## ordered HgSe0.4Te0.6 (#5), (001) in-plane biaxial strain of -3%
SevenNet-0 (machine-learned potential) results
volume: 33.9 Å³ per atom

## ordered Mg0.5Zn0.5Se (#166)
PBEsol results
elastic constant C33: 133.0 GPa
elastic constant C44: 33.47 GPa

## C (Fd-3m)
WC results
volume: 5.8 Å³ per atom
experiment: volume = 5.67 Å³/atom (303 K, diffraction)

## NbTi2HfN4 (#25), 4.5 GPa
PBE results
density of states within about 0.2 eV of the Fermi level: 0.395 states/eV per atom

## indium(III) nitride (InN) (#194)
PBE results
shear modulus (Hill average): 33.15 GPa
Young's modulus (Hill average): 92.53 GPa
energy relative to the wurtzite structure: 376.0 meV/atom
Poisson's ratio (Hill average): 0.396

## β1-trinickel silicide
PBEsol results
lowest optical phonon at the zone centre (negative if imaginary): 202.4 cm⁻¹

## TaTiNb2O8 (#8), using the Nb2TiVO8 cell parameters
PBEsol results
mean distance to the nearest neighbour: 1.901 Å
mean distance from the Ta site to its 6 nearest neighbours: 2.012 Å

## 6H-SiC (P63mc), started as P63mc
MEAM (force field) results
elastic Debye temperature: 983.0 K
experiment: Debye temperature = 1200 K (6H, 300 K)

## Al4PAs3 (Pmm2), +2% biaxial strain in the (001) plane
LDA results
theoretical smallest direct gap: 1.202 eV

## Sc2InBN4 (#8), (010) in-plane biaxial strain of +1.5%
PBEsol results
energy relative to the unstrained cell: 3.985 meV/atom
mean in-plane stress, positive in tension: 3.530 GPa

## ZrAgZnC2 (I-4m2), at 3 GPa
PBE results
lattice constant a: 4.019 Å
lattice constant c: 11.50 Å
density: 5.159 g/cm³
mean distance to the nearest neighbour: 2.105 Å
shortest distance from Zn to its first shell of neighbours: 2.167 Å
longest distance from Zn to its first shell of neighbours: 2.167 Å

## L11 PtCu (#166), using the NiPt cell parameters
vdW-DF-C09 results
density of states within about 0.2 eV of the Fermi level: 0.421 states/eV per atom
mean Fermi velocity: 7.420 10⁵ m/s

## ordered PtS1.25Se0.75 (#8)
LDA results
theoretical band gap: 0.77 eV

## ordered Ga1.5Al0.5O3 (#8), +1.5% strain applied along the [001] axis
PBE results
hole mass (harmonic mean over directions): 3.881 m_e

## PdPt3SiGe3 (#6)
PET-OMat-S (machine-learned potential) results
lowest optical phonon at the zone centre (negative if imaginary): 31.54 cm⁻¹

## NiPdPtFe (#47)
PBEsol results
lattice constant a: 3.617 Å
lattice constant b: 3.788 Å
lattice constant c: 3.808 Å
density: 13.24 g/cm³
mean distance to the nearest neighbour: 2.619 Å
shortest distance from Pd to its first shell of neighbours: 2.619 Å

## titania (TiO2) (#227), (001) in-plane biaxial strain of +2.25%
PET-OMAD-S (machine-learned potential) results
volume: 24.3 Å³ per atom
experiment: unstrained TiO2 (P42/mnm): volume = 10.39 Å³/atom (300 K, diffraction)

## V2Ti2HfN5 (#166), +1.6% [0001] uniaxial strain, lateral dimensions fixed
LDA results
theoretical band gap: 0.00 eV

## Rb2Mg2SbBi (#99), -1% strain applied along the [001] axis
PBE+D3(BJ) results
theoretical band gap: 0.70 eV

## LiMg2Pt (Fm-3m)
PBEsol results
elastic constant C44: 58.40 GPa
Poisson's ratio (Hill average): 0.289
longitudinal speed of sound in a polycrystal: 4.419 km/s
transverse speed of sound in a polycrystal: 2.406 km/s
elastic Debye temperature: 316.3 K

## barium titanium oxide (BaTiO3) (#38), (100) in-plane biaxial strain of -1%
PBEsol results
longest distance from O to its first shell of neighbours: 1.998 Å
strain normal to the (100) plane: 0.669 %

## BiNi4B3O10 (#8)
PBE+U results
volume: 10.6 Å³ per atom

## Sn8AuSb (#21), (001) in-plane biaxial strain of -2.4%, no out-of-plane cell relaxation
r2SCAN results
mean distance to the nearest neighbour: 2.903 Å
shortest distance from Au to its first shell of neighbours: 2.868 Å
longest distance from Au to its first shell of neighbours: 2.898 Å

## W3MoS4Te4 (Pm)
r2SCAN results
remark: doubtful: it includes the strain energy of another functional's geometry
formation energy: -0.47 eV per atom